formula; space group; case; experiment; method; remark; result
hexagonal W2NbTaTe8; P-6m2; -; -; rev-vdW-DF2; -; "density 8.734 g/cm^3; nearest-neighbor distance averaged over all atoms 2.775 angstrom; lattice constant a 3.613 angstrom; c-axis length 27.95 angstrom; mean distance between the tellurium site and the 3 closest atoms 2.775 angstrom"
trigonal InSc2N3; P-3m1; -1% biaxial strain in the (10-10) plane; -; r²SCAN; -; "softest optical mode frequency at q = 0 (negative if unstable) 81.55 cm^-1; ⟨ε∞⟩ 8.432; long-wavelength index of refraction (isotropic average) 2.904"
monoclinic Cu2SnCdO4; C2; -; -; revPBE; doubtful: it includes the strain energy of another functional's geometry; formation enthalpy -0.57 eV atom⁻¹
GaAlO3; R32; R32 order with 12% unlike pairs; -; SevenNet-l3i5 (machine-learned potential); -; formation enthalpy -2.41 eV atom⁻¹
tetragonal Zn5Cu4Ni; P4/mmm; -1.6% biaxial strain in the (001) plane; -; GGA-PBE; -; volume per atom 12.9 A^3/atom
ZrNb3N4; R-3m; -; -; GGA-PBE; -; formation enthalpy -1.19 eV atom⁻¹
hexagonal PbCdW6Se6; P-6; -; -; PET-OMat-S (machine-learned potential); -; softest optical mode frequency at q = 0 (negative if unstable) 32.14 cm^-1
tetragonal ZrHf3O8; I-42m; +1% uniaxial strain along [001]; -; GGA-PBEsol; -; volume per atom 11.0 A^3/atom
tetragonal FeMnNb2; P4/mmm; -; -; PET-OMat-S (machine-learned potential); -; volume per atom 14.5 A^3/atom
orthorhombic HYO2; Pnma; -; -; GGA-PBEsol; -; hole effective mass mh* harmonically averaged over directions 2.919 m_0
Nb3WCo12; P4/mmm; -; -; GGA-PBE; -; formation enthalpy -0.15 eV atom⁻¹
trigonal PdMn2SSe2; P3m1; -; -; r²SCAN; -; "mean density of states in a window of roughly ±0.2 eV centred on EF 0.226 states/eV per atom; spin polarisation of the electronic states near the Fermi level 94.65 %; maximum local spin moment 4.154 μB"
cubic CdPr3C; Pm-3m; -; -; SevenNet-l3i5 (machine-learned potential); -; softest optical mode frequency at q = 0 (negative if unstable) 56.13 cm^-1
InBN2; R3m; -; -; GW (G₀W₀@PBE); -; calculated electronic band gap 1.63 eV
trigonal AlBN2; P3m1; at 16 GPa; -; AM05; -; "softest optical mode frequency at q = 0 (negative if unstable) 298.4 cm^-1; ⟨ε∞⟩ 4.858"
Au; Im-3m; -; -; LDA+SOC; -; "mean density of states in a window of roughly ±0.2 eV centred on EF 0.309 states/eV per atom; avg. Fermi velocity vF 13.01 10⁵ m/s"
tetragonal Ni3Pd; P4/mmm; -; -; GGA-PBEsol; -; volume per atom 11.5 A^3/atom
CdHgSe2; P-4m2; +1% biaxial strain in the (001) plane; -; r²SCAN; "doubtful: differences from other cells or methods may come from unequal k-meshes, smearings or other settings; without LO-TO splitting"; ω_max(Γ) 178 cm^-1
rutile VO2; -; -; volume = 9.77 Å³/atom (diffraction); PET-OMat-S (machine-learned potential); doubtful: it relaxed to a cell whose proportions differ from the given one's by over 8%; volume per atom 10.3 A^3/atom
TiAl2; Cmcm; -; -; LAK; -; mean density of states in a window of roughly ±0.2 eV centred on EF 0.637 states/eV per atom
rhombohedral SnSiGe2; R3m; -; -; r²SCAN; -; "lattice constant a 4.122 angstrom; c-axis length 20.29 angstrom; density 4.872 g/cm^3; nearest-neighbor distance averaged over all atoms 2.461 angstrom"
Sn3S4Se2; -; two-dimensional (2D) nanosheet, on the lattice of W3S4Se2; -; GGA-PBEsol; -; "nearest-neighbor distance averaged over all atoms 2.474 angstrom; thickness d from the bottommost to the topmost atom 6.503 angstrom; mean distance between the tin site and the 6 closest atoms 2.725 angstrom"
orthorhombic ZrMg2O4; Imma; +3% uniaxial strain along [010], other dimensions held; -; MACE-MPA-0 (machine-learned potential); -; "strain energy per atom 8.985 meV per atom; stress along the uniaxial loading direction (positive for tension) 7.597 GPa"
B1 GeC; -; -; -; rev-vdW-DF2; -; calculated electronic band gap 0.00 eV
orthorhombic GeSiO4; C2221; -1% biaxial strain in the (010) plane; -; HSE06+D3(BJ); -; calculated minimum direct energy gap 6.306 eV
tetragonal Zr2HfGeO8; I-4; +1% biaxial strain in the (001) plane; -; GLLB-SC; -; calculated electronic band gap 7.16 eV
hexagonal Zn2CdTe3; P63mc; -; -; Stillinger-Weber (force field); -; "G_VRH 20.60 GPa; VRH-averaged elastic modulus E 54.31 GPa; second-order elastic constant C11 84.48 GPa; second-order elastic constant C12 38.21 GPa; second-order elastic constant C13 32.14 GPa; second-order elastic constant C33 75.57 GPa"
tetragonal PbSnLi2I6; P4/m; -; -; PET-OMAD-S (machine-learned potential); -; volume per atom 42.0 A^3/atom
hexagonal InNi2Ag3; P-6m2; +2% biaxial strain in the (0001) plane; -; GGA-PBEsol; -; volume per atom 15.7 A^3/atom
tetragonal SnTi2Ba3O9; P4/mmm; +2.4% biaxial strain in the (100) plane; -; GGA-PBE; -; "c-axis length 12.49 angstrom; density 6.101 g/cm^3; nearest-neighbor distance averaged over all atoms 2.196 angstrom; shortest Ba nearest-neighbour distance 2.851 angstrom; maximum distance from Ba to its first-shell neighbors 3.023 angstrom; perpendicular strain ε⊥ along the (100) normal -1.528 %"
trigonal Mn5Zr5Si6; P31m; -; -; MACE-MPA-0 (machine-learned potential); -; formation enthalpy -0.47 eV atom⁻¹
orthorhombic NbAlO4; Pnc2; -2.25% biaxial strain in the (100) plane; -; GGA-PBE; -; softest optical mode frequency at q = 0 (negative if unstable) 149.1 cm^-1